r2SCAN predicts that monoclinic C1 N1 Nb1 Ta1 (space group Cm, #8) has a density of states N(E) averaged over approximately E_F ± 0.2 eV of 0.512 states/eV per atom and a Fermi velocity averaged over the Fermi surface of 3.453 10⁵ m/s.
PBE predicts that trigonal Be-Ga-Ti compound Be2GaTi3 (space group P-3m1, #164) has a density of states N(E) averaged over approximately E_F ± 0.2 eV of 0.761 states/eV per atom.
PBEsol gives the (100) surface of orthorhombic PdNiGe2 (palladium nickel germanide) (space group Pmn21, #31) (3.5 Å thick layer) a density of states N(E) averaged over approximately E_F ± 0.2 eV of 0.590 states/eV per atom.
r2SCAN gives the (11-20) surface of hexagonal titanium aluminide (TiAl) (space group P-6m2, #187) (5.7 Å thick layer) a density of states N(E) averaged over approximately E_F ± 0.2 eV of 0.511 states/eV per atom.
LDA gives the (010) surface of IrPtGeSi (space group P21/m) (3.6 Å film) a density of states N(E) averaged over approximately E_F ± 0.2 eV of 0.452 states/eV per atom.
AM05 gives AgAl (space group P-6m2) a density of states N(E) averaged over approximately E_F ± 0.2 eV of 0.239 states/eV per atom and a Fermi velocity averaged over the Fermi surface of 9.854 10⁵ m/s.
LDA predicts that the (110) surface of cubic Na2CdSi (sodium cadmium silicide) (space group F-43m, #216) (12.3 Å thick layer) (remark: doubtful) has a density of states N(E) averaged over approximately E_F ± 0.2 eV of 0.093 states/eV per atom.
PBE gives marcasite iron ditelluride(010) surface (12.3 Å thick layer) (remark: doubtful) a density of states N(E) averaged over approximately E_F ± 0.2 eV of 0.731 states/eV per atom.
PBEsol gives a (110) film of AuPt (about 8 Å thick, with Li for the outermost Au) a density of states N(E) averaged over approximately E_F ± 0.2 eV of 0.534 states/eV per atom.
PBEsol gives orthorhombic W-Mo compound WMo(010) surface (space group Imma, #74) (6.7 Å thick layer) a density of states N(E) averaged over approximately E_F ± 0.2 eV of 0.952 states/eV per atom.
PBEsol predicts that tetragonal LaMnSi (lanthanum manganese silicide) (space group P4/nmm, #129) has a density of states N(E) averaged over approximately E_F ± 0.2 eV of 0.764 states/eV per atom, a spin polarization P close to the Fermi level of -63.11 % and a maximum local spin moment of 1.806 Bohr magnetons. As measured, it has an ordered moment of 3.27 μB (powder, for Mn, 1.4 K, neutron diffraction).
LDA gives the (110) surface of Li2AgPb (space group F-43m) (7.0 Å film) a density of states N(E) averaged over approximately E_F ± 0.2 eV of 0.442 states/eV per atom.
LDA gives a (0001) slab of vanadium disilicide (VSi2) (≈11 Å thick, V → Nb substitution at the outermost V sites) (remark: doubtful) a density of states N(E) averaged over approximately E_F ± 0.2 eV of 0.727 states/eV per atom.
PBEsol predicts that hexagonal manganese bismuth (MnBi) (space group P63/mmc, #194) has a density of states N(E) averaged over approximately E_F ± 0.2 eV of 0.523 states/eV per atom, a Fermi velocity averaged over the Fermi surface of 5.237 10⁵ m/s, a spin polarization P close to the Fermi level of 0.48 % and a maximum local spin moment of 3.328 Bohr magnetons. In experiments on it, the ordered moment is 3.9 μB (for Mn, at 5 K, by neutron diffraction, on a single crystal).
optB88-vdW predicts that η-AuSn4(001) surface (space group Ccce, #68) (13.0 Å thick layer) (remark: doubtful) has a density of states N(E) averaged over approximately E_F ± 0.2 eV of 0.453 states/eV per atom.
LDA gives orthorhombic Ge1 Si1 Ti1(100) surface (space group Fdd2, #43) (4.9 Å thick layer) a density of states N(E) averaged over approximately E_F ± 0.2 eV of 0.510 states/eV per atom.
LDA gives a 2D form of tetragonal CuSnO2 (copper tin oxide) (space group P4mm, #99) (2 monolayers) (remark: doubtful) a density of states N(E) averaged over approximately E_F ± 0.2 eV of 0.264 states/eV per atom.
PBE predicts that the (010) surface of orthorhombic NbIrGe (niobium iridium germanide) (space group Pnma, #62) (7.8 Å thick layer) has a density of states N(E) averaged over approximately E_F ± 0.2 eV of 0.837 states/eV per atom.
PBE predicts that the (010) surface of FeNiB2 (space group Pmc21) (3.9 Å film) (remark: doubtful) has a density of states N(E) averaged over approximately E_F ± 0.2 eV of 1.190 states/eV per atom.
PBE predicts that hexagonal Li-Y-Ga compound LiYGa4 (space group P-6m2, #187) has a density of states N(E) averaged over approximately E_F ± 0.2 eV of 0.099 states/eV per atom.
PBE predicts that rhombohedral Nb-Mn compound NbMn(10-10) surface (space group R-3m, #166) (3.5 Å thick layer) (remark: doubtful) has a density of states N(E) averaged over approximately E_F ± 0.2 eV of 1.319 states/eV per atom.
PBEsol gives the (11-20) surface of PdPtSbBi (space group P3m1) (6.3 Å film) a density of states N(E) averaged over approximately E_F ± 0.2 eV of 0.492 states/eV per atom.
PBEsol gives a (100) slab of Tl2PbSnTe4 (thallium lead tin telluride) (~7 Å slab cut parallel to {0001} of the hexagonal parent structure, with Cs occupying the outermost Tl sites) a density of states N(E) averaged over approximately E_F ± 0.2 eV of 0.711 states/eV per atom.
PBE gives Fe3Ge (space group Pm-3m) a density of states N(E) averaged over approximately E_F ± 0.2 eV of 0.707 states/eV per atom, a spin polarization P close to the Fermi level of -63.06 % and a maximum local spin moment of 2.140 Bohr magnetons. As measured, it has an ordered moment of 2.2 μB (for Fe, by magnetisation measurements).
PBEsol predicts that the (001) surface of WMo2 (space group Fmmm) (20.0 Å film) has a density of states N(E) averaged over approximately E_F ± 0.2 eV of 0.713 states/eV per atom.
PBE predicts that trigonal Cd1 I1 Mn1 P1(11-20) surface (space group P3m1, #156) (5.9 Å thick layer) (remark: doubtful: the cells may differ in a second way, such as a distortion that only some of them made, so their differences needn't come from the stated change) has a density of states N(E) averaged over approximately E_F ± 0.2 eV of 0.418 states/eV per atom, a spin polarization P close to the Fermi level of 57.55 % and a maximum local spin moment of 3.176 Bohr magnetons.
r2SCAN gives body-centered cubic niobium(111) surface (17.9 Å thick layer) (remark: doubtful) a density of states N(E) averaged over approximately E_F ± 0.2 eV of 1.299 states/eV per atom.
PBE predicts that cubic Ru-Fe-Pb compound Ru2FePb (space group Fm-3m, #225) (remark: doubtful) has a density of states N(E) averaged over approximately E_F ± 0.2 eV of 0.551 states/eV per atom and a spin polarization P close to the Fermi level of 56.53 %.
LDA gives NiAs-type SnCu a density of states N(E) averaged over approximately E_F ± 0.2 eV of 0.329 states/eV per atom and a Fermi velocity averaged over the Fermi surface of 11.25 10⁵ m/s.
LDA gives rock-salt nickel hydride a density of states N(E) averaged over approximately E_F ± 0.2 eV of 0.392 states/eV per atom and a Fermi velocity averaged over the Fermi surface of 4.295 10⁵ m/s.
PBE predicts that the (010) surface of monoclinic HfTiSi2 (hafnium titanium silicide) (space group P21/m, #11) (7.4 Å thick layer) has a density of states N(E) averaged over approximately E_F ± 0.2 eV of 0.597 states/eV per atom.
LDA predicts that tetragonal TaNbC2 (tantalum niobium carbide) (space group P4/mmm, #123) has a density of states N(E) averaged over approximately E_F ± 0.2 eV of 0.330 states/eV per atom, a Fermi velocity averaged over the Fermi surface of 8.760 10⁵ m/s, a Voigt–Reuss–Hill shear modulus of 254.2 GPa, a Young's modulus (Voigt–Reuss–Hill average) of 613.7 GPa, a single-crystal elastic constant C11 of 667.6 GPa and a single-crystal elastic constant C12 of 263.4 GPa.